* vanadyl molybdate (VMoO5) (I4mm, #107): revTPSS (remark: doubtful: it includes the strain energy of another functional's geometry) formation energy per atom -1.86 eV atom⁻¹
* AgCoCuGe (F-43m, #216), at 10 GPa: PBE (remark: doubtful) spin polarisation near the Fermi level -21.15 %, largest single-site spin moment (m_max) 0.441 Bohr magnetons
* CuS2Sc (I-42d, #122): PBE effective mass of electrons 1.04 mₑ
* ε-Ag3Sn (Pmmn, #59), -2.4% biaxial strain in the (001) plane: MACE-MPA-0 (machine-learned potential) E(ε) − E(0) 5.659 meV/atom, mean biaxial stress (tension positive) -2.000 GPa
* CN2VZr2 (Immm, #71): PBE density 6.666 g/cm^3, mean nearest-neighbor separation 2.218 Å, unit-cell edge length a 3.212 Å, cell length b 4.436 Å, c-axis lattice parameter 9.561 Å, average nearest-neighbor distance at the 6-coordinate V site 2.225 Å
* half-Heusler PtSnTi, -1.5% biaxial strain in the (001) plane: r2SCAN average volume per atom 19.5 Å3/atom; vs experiment: unstrained PtSnTi (F-43m): volume 19.48 Å³/atom (diffraction)
* O6PbRuSr2 (P4/mmm, #123): MACE-MPA-0 (machine-learned potential) (remark: without LO-TO splitting) highest-frequency Γ mode without LO–TO splitting 725 cm-1
* CuORb (I4/mmm, #139), started as I-4m2: PBEsol calculated minimum direct band gap 1.183 eV